Compound & Space group & Method & V/N [Å3/atom] & experiment \\
\hline
Mg14FeAlO16 & Pmmm & r²SCAN+U & 9.3 & - \\
monoclinic TcPbNa2F8 & P2/m & r2SCAN meta-GGA & 14.5 & - \\
hexagonal ZnSc3C2 & P63/mmc & r2SCAN meta-GGA & 15.9 & - \\
tetragonal Rb2CsSiF7 & P4/mbm & r2SCAN meta-GGA & 17.2 & volume 17.59 Å³/atom (diffraction) \\
Rb2LaGaO4 & I-4 & r2SCAN meta-GGA & 19.9 & - \\
Fr6Br3Cl2 & C2/m & r²SCAN+rVV10 & 52.1 & - \\
tetragonal In4ZnY5 & P4/mmm & r2SCAN meta-GGA & 25.7 & - \\
triclinic C22H18N4O4 & P-1 & r²SCAN+rVV10 & 8.9 & volume 9.47 Å³/atom (296 K, diffraction) \\
trigonal V2RbTeO8 & P-3 & r2SCAN meta-GGA & 16.3 & - \\
monoclinic PtPd2Sb4 & C2/m & r2SCAN meta-GGA & 22.1 & - \\
Ba6Y3Cu6Co3O22 & P2/m & r²SCAN+U & 13.1 & - \\
hexagonal GdLaH2I4 & P-6m2 & r²SCAN+rVV10 & 28.5 & - \\
orthorhombic MnEuRbO3 & Cmcm & r²SCAN+U & 18.5 & - \\
tetragonal Sn2AgMgBa & I-4m2 & r2SCAN meta-GGA & 28.0 & - \\
monoclinic BiDyNa2S4 & P2/m & r2SCAN meta-GGA & 23.3 & - \\
rhombohedral RuLa2Ra4SbO12 & R-3m & r2SCAN meta-GGA & 16.4 & - \\